Simulation summary

Within r2SCANh, Ge3Si [P-4m2] is found to have a magnetization M of 0.0 μB/atom.
Within r2SCANh, RbHg2GaO4 [P42/n] (remark: without LO-TO splitting) is found to have a highest Γ-point phonon frequency of 835 cm-1.
Within DFT (r2SCAN), CuAgBaSiTe4 [P31] is found to have a magnetization M of 0.0 μB/atom.
Within r2SCAN+U, Ag2Ni2Mn3FePd2(PO4)6 [C2] is found to have a shear modulus of elasticity of 44 GPa and a Young's modulus of 118 GPa.
CoTe (cobalt(II) telluride) [P4/nmm] was studied in DFT (r2SCAN), where its V/N equals 23 Å³/atom.
Within r2SCAN, Reuss's bound at 300 K, BeB2O4 [P-1] is found to have a BR (300 K, r2SCAN) of 250.0 GPa.
Within DFT (r2SCAN), RuMgGdB6 [Pbam] (remark: the magnetic order is undecided) is found to have a magnetization M of 0.8 μB/atom.
Within DFT (r2SCAN), GeS2 (germanium disulfide) [C2/c] is found to have a clamped-ion permittivity ε∞ computed with the r2SCAN functional of 5.03.
Within MPB, on r2SCAN with the gap of HSE06, calcite-type aluminum orthoborate [R-3c] is found to have a shortest anomalous-dispersion wavelength λ_min of a waveguide of 485 nm.
Within DFT (r2SCAN), TmS [Fm-3m] is found to have a root mean square Fermi velocity of 9.86 10⁵ m/s and an ωp,mid/ωp,min of 1.0.
Ca2Sr2Li2Ge2Te4Se3 [Cm] was studied in hybrid DFT (HSE06), where its calculated smallest valence-to-conduction band separation at the same k-point equals 1.70 eV and its calculated fundamental gap including spin–orbit effects equals 1.58 eV.
Al4K2GeSiAs2 [P3m1] was studied in r2SCAN+rVV10, where its magnetization M equals 0.0 μB/atom.
Within DFT (r2SCAN), Zr5Cl4 [P-3m1] is found to have a calculated density of 4.71 g/cc, a ΔE vs. competing phases of 28 meV atom⁻¹, a cohesive energy of 5.07 eV per atom and a density of states at the Fermi energy of 0.37 per eV per atom.
Within r2SCAN, from the Fermi surface, Cu5Te4 [P4mm] is found to have a directionally averaged Drude plasma energy of 3.87 eV.
Within DFT (r2SCAN), Sn8Ge [P1] is found to have a calculated energy gap of 0.6 eV.
GaIn3S4 [P21/m] was studied in r2SCAN+rVV10, where its shear modulus of elasticity equals 23 GPa and its Young's modulus equals 56 GPa.
Within DFT (r2SCAN), LiO2 (lithium superoxide) [P4/mbm] is found to have a V/N of 8 Å³/atom. Experiment gives LiO2 (Fm-3m) a volume of 8.59 Å³/atom (diffraction).
Within DFT (r2SCAN), LN-type zinc metatitanate (temperature: 300) is found to have a largest principal value of the r2SCAN BTE lattice thermal conductivity tensor at room temperature of 5.68 W/mK, a κL (avg., isotopically pure, 300 K, r2SCAN-BTE) of 5.27 W/mK, a r2SCAN BTE 4ph share of heat-carrying phonon scattering at room temperature of 11.8 %, a thermal-conductivity-weighted median phonon mean free path at room temperature from r2SCAN BTE calculations of 33.4 nm, a r2SCAN-BTE κl ∥ a at room temperature of 5.01 W/mK and a phonon thermal conductivity along b at room temperature from r²SCAN Boltzmann transport calculations of 5.01 W/mK.
Nb2SiTe4 [P21/c] (temperature: 600, bands: hse06, carriers: electrons, doping: 19) was studied in r2SCAN's bands fitted to HSE06's (with spin-orbit coupling), where its electronic band gap used (HSE06 hybrid functional, spin-orbit effects included) equals 0.31 eV.
Within r2SCAN+D4, PtTe2 (platinum ditelluride) [P-3m1] is found to have a current spin polarization (I_maj − I_min)/(I_maj + I_min) of 0.00 %, a root mean square Fermi velocity of 6.16 10⁵ m/s, an intraband plasma frequency for a-axis polarisation of 4.03 eV, a plasma frequency ωp along b of 4.03 eV, an intraband plasma frequency for c-axis polarisation of 3.90 eV and a minimum directional plasma frequency of 3.90 eV.
Within r2SCAN+rVV10, SiTe2 (silicon ditelluride) [P21/c] (temperature: 300) is found to have a largest principal value of the r2SCAN BTE lattice thermal conductivity tensor at room temperature of 1.98 W/mK, a κL (avg., isotopically pure, 300 K, r2SCAN-BTE) of 1.40 W/mK, a r2SCAN BTE 4ph share of heat-carrying phonon scattering at room temperature of 11.0 %, a thermal-conductivity-weighted median phonon mean free path at room temperature from r2SCAN BTE calculations of 17.3 nm, a r2SCAN-BTE κl ∥ a at room temperature of 0.63 W/mK and a phonon thermal conductivity along b at room temperature from r²SCAN Boltzmann transport calculations of 1.50 W/mK.
YMnAsO6 [P312] was studied in r2SCAN, at 300 K with vibrations, where its equilibrium volume at room temperature (r2SCAN + phonons) equals 11.30 Å³/atom.
Within DFT (r2SCAN), MgO2 [Pa-3] is found to have a V/N of 9 Å³/atom.
Within DFT (r2SCAN), Be6Ge2SiO12 [P-1] is found to have an E_f of -2.7 eV per atom.